Simulation summary

With OFR2, we obtain for substitutional Se on the As site (SeAs) (site 6 of 6) in AlGaBAs$_3$ [Pm] (1 in 24) (remark: doubtful: it includes the strain energy of another functional's geometry) a substitution energy E$_{sub}$ of 0.8 eV.

Calculations on Al$_4$Co$_6$RhAg$_5$ [Fmm2] with DFT-HSE06 yield a total magnetic moment per atom of 0.6 μB/atom.

With PET-MAD-S 1.6 (machine-learned potential), we obtain for neutral Mg on the Au site (MgAu) in AgAuMgBa [R3m] (32-atom cell, from the pure elements) an E$_{form}$ of 1.5 eV.

With r2SCAN+SOC, we obtain for the (100) surface of Pd8GaTe2 [P-1] (8.1 Å film) an electronic density of states near the Fermi level (within about 0.2 eV) of 0.523 states/eV per atom.

Calculations on the (010) surface of CsLiCd3O4 [Cm] (3.7 Å film) with MACE-MPA-0 (machine-learned potential) yield a surface energy γ of 0.4 J m⁻².

With GW (G0W0@PBEsol), we obtain for a neutral missing Se atom (VSe) (site 6 of 6) in Rb$_2$Si$_2$Se$_5$ [C2/c] (36-atom cell) a calculated widest gap in the density of states around E$_F$ of 3.790 eV and a calculated E$_{gap}$ (HOMO-LUMO) of 3.790 eV.

With DFT-HSE06, we obtain for Al$_2$Se$_3$ [Imm2] an atomic volume of 25 Å³/atom. In experiments on Al2Se3 (Cc), the volume is 24.63 Å³/atom (diffraction).

Calculations on a neutral missing Se atom (VSe) in HfSe [P6$_3$/mmc] (36-atom cell) with DFT-HSE06 yield an electronic density of states near the Fermi level (within about 0.4 eV) of 0.277 states/eV per atom.

With DFT-HSE06, we obtain for an OsBaF$_6$(11$\bar{2}$0) slab [R$\bar{3}$m] (11.3 Å film) a total magnetic moment per atom of 0.2 μB/atom.

With MACE-MPA-0 (machine-learned potential), we obtain for a Cd$_5$STe$_4$(100) slab [Imm2] (9.0 Å film) a surface energy γ of 0.2 J m⁻².

With DFT-r2SCAN, we obtain for a Ru$_3$TaSi$_2$(101) slab [P4/mmm] (11.1 Å film) a surface energy γ of 2.7 J m⁻².

With SOGGA, we obtain for substitutional S on the Cl site (SCl) in NbRb$_2$Cl$_6$ [Fm$\bar{3}$m] (1 in 24) (remark: doubtful: it includes the strain energy of another functional's geometry) a substitution energy E$_{sub}$ of 0.7 eV.